Simulation summary

r2SCAN+rVV10 predicts that a Br dopant on a Se site (site 5 of 5) in NbW<sub>3</sub>Se<sub>5</sub>Te<sub>3</sub> (space group P1) (1 in 10) has a density of states within about 0.4 eV of the Fermi level of 0.317 states/eV per atom. r2SCAN meta-GGA gives a Mo dopant on a Mn site in TiW<sub>2</sub>Mn (space group P4/nmm) (25% Mo) a density of states within about 0.4 eV of the Fermi level of 0.615 states/eV per atom. DFT (PBEsol) gives BaMn<sub>2</sub>Bi<sub>2</sub> (space group P2<sub>1</sub>/m) (remark: not the ground state) a density of states within about 0.4 eV of the Fermi level of 0.800 states/eV per atom, a spin polarisation near the Fermi level of -23.87 %, a shear modulus (Hill average) of 23.16 GPa, a Young's modulus (Hill average) of 58.76 GPa, a largest spin moment on one atom of 3.626 μB and a Poisson's ratio (Hill average) of 0.268. As measured, BaMn2Bi2 (ThCr2Si2-type, I4/mmm) has an ordered moment of 3.83 μB (single crystal, for Mn, 4 K, single-crystal neutron diffraction). DFT (PBEsol) predicts that an In dopant on a Zn site in La<sub>2</sub>Rh<sub>3</sub>ZnP<sub>4</sub> (space group P-4m2) (1 in 4) has a density of states within about 0.4 eV of the Fermi level of 0.359 states/eV per atom.